## ordered In0.5Ga0.5Se in P4/mmm, no. 123
SevenNet-l3i5 (machine-learned potential) results
volume: 24.1 Å³/atom

## SnS2 in Fd-3m
r²SCAN results
Poisson's ratio (Hill average): 0.255
longitudinal speed of sound in a polycrystal: 4.344 km/s
transverse speed of sound in a polycrystal: 2.491 km/s
elastic Debye temperature: 287.4 K

## SiO2 in I-4m2, no. 119, ε_biax = +1.5% in the (100) plane
Vashishta (force field) results
energy relative to the unstrained cell: 1.422 meV/atom
mean in-plane stress, positive in tension: 0.720 GPa

## Ba2InVO6 in P4/mmm, no. 123
PET-OMAD-S (machine-learned potential) results
elastic constant C44: 72.70 GPa
Poisson's ratio (Hill average): 0.263
longitudinal speed of sound in a polycrystal: 6.074 km/s
transverse speed of sound in a polycrystal: 3.444 km/s
elastic Debye temperature: 478.8 K

## Co in Fm-3m, no. 225
GGA-PBEsol results
density of states within about 0.2 eV of the Fermi level: 1.137 states/eV per atom
mean Fermi velocity: 3.766 10⁵ m/s
spin polarisation near the Fermi level: -73.07 %
elastic constant C11: 327.1 GPa
elastic constant C12: 196.0 GPa
elastic constant C44: 160.2 GPa
experiment: C11 = 225 GPa (298 K), C12 = 160 GPa (298 K), C44 = 92 GPa (298 K)

## SnWO5 in Pmn2_1, no. 31, ε_[001] = -2.4%, uniaxial
GGA-PBEsol results
hole mass (harmonic mean over directions): 2.817 m_e
energy relative to the unstrained cell: 4.479 meV/atom
uniaxial stress, positive in tension: -4.122 GPa

## IrPtGe2 in Pmc2_1, no. 26, ε_biax = -3.6% in the (010) plane
r²SCAN results
density of states within about 0.2 eV of the Fermi level: 0.147 states/eV per atom

## PtNiAl4 in I422, no. 97
GGA-PBE results
density of states within about 0.2 eV of the Fermi level: 0.398 states/eV per atom

## ZnAl2 in P-3m1, no. 164, ε_biax = -2% in the (0001) plane
r²SCAN results
remark: doubtful: the k-mesh, or the interpolation on it, may be too coarse
lowest optical phonon at the zone centre (negative if imaginary): 99.63 cm⁻¹

## Hf2ZrMoO8 in Amm2, no. 38
DFT-LDA results
largest spin moment on one atom: 1.612 μB

## ordered Ga0.5Al0.5As0.5Sb0.5 in R3m, no. 160
r²SCAN+rVV10 results
transverse speed of sound in a polycrystal: 2.865 km/s
elastic Debye temperature: 321.4 K

## YFe4B4 in P4_2/n, no. 86
GGA-PBE results
largest spin moment on one atom: 0.220 μB